First-principles data

DFT-r2SCAN predicts that Ca2BiSb2 (space group Immm) has a volume of 30.5 Å³ per atom. DFT-HSE06 gives ordered Ta0.25Nb0.75B (space group Cm) a volume of 11.2 Å³ per atom. DFT-r2SCAN gives InAl5P3Sb3 (space group P3m1) a volume of 25.6 Å³ per atom. DFT-r2SCAN gives YCuOS (space group R-3m) a volume of 15.4 Å³ per atom. PET-OMat-S+D3(BJ) (machine-learned potential) predicts that Mg3Cd2ZnTe6 (space group P3m1) has a volume of 32.8 Å³ per atom. DFT-r2SCAN gives Ba3Rh6Zn2Cd (space group C2/m) a volume of 24.2 Å³ per atom. HISS+SOC gives Co2NiIn3 (space group C2/m) a volume of 16.5 Å³ per atom. DFT (LDA) predicts that fluorite-type nickel disilicide (+0.75% (110) biaxial strain) has a volume of 12.9 Å³ per atom. As measured, unstrained NiSi2 (Fm-3m) has a volume of 13.17 Å³/atom (diffraction). DFT-r2SCAN gives InGa2P3 (space group Cmc21) (-1.2% biaxial strain in the (100) plane) a volume of 21.6 Å³ per atom. DFT-PBEsol predicts that ordered VGe0.75Sn0.25 (space group R3m) has a volume of 17.8 Å³ per atom. DFT-r2SCAN gives MnCo (space group Pm-3m) a volume of 11.5 Å³ per atom. DFT-PBEsol predicts that ordered Ga0.5Al0.5P (space group R3m) has a volume of 20.3 Å³ per atom. DFT-r2SCAN predicts that K6Au2IBr3 (space group C2) has a volume of 37.9 Å³ per atom. PBEsol+D3(BJ) gives P (phosphorus) (space group R-3m) (at p = 2 GPa) a volume of 17.4 Å³ per atom. In the lab, P (Cmce) at ambient pressure shows a volume of 19.03 Å³/atom (293 K, diffraction). DFT-r2SCAN gives Ca2GeS3 (space group P-3m1) a volume of 22.3 Å³ per atom. SCAN gives KSrMg4 (space group F-43m) a volume of 32.2 Å³ per atom. DFT-r2SCAN gives Zn3SeC3 (space group P-6m2) a volume of 13.0 Å³ per atom. PET-OMat-S (machine-learned potential) gives TiTa2Sb (space group Ama2) a volume of 18.5 Å³ per atom. PET-MAD-S 1.6 (machine-learned potential) predicts that Ba4N2FBr (space group R-3m) has a volume of 26.2 Å³ per atom. DFT-r2SCAN predicts that MgZn5S4Te2 (space group Cm) has a volume of 22.9 Å³ per atom. DFT (LDA) predicts that Na2CdGeS4 (space group I-4) has a volume of 23.5 Å³ per atom. WC gives VNb4N5 (space group P-6m2) a volume of 10.3 Å³ per atom. DFT-PBEsol predicts that kesterite CZTSe (-2% [001] uniaxial strain) has a volume of 22.5 Å³ per atom. Experimentally, unstrained Cu2ZnSnSe4 (I-42m) has a volume of 22.93 Å³/atom (diffraction). DFT-PBEsol predicts that Hf2GeN4 (space group I-42d) (+1.2% [001] uniaxial strain) has a volume of 12.7 Å³ per atom.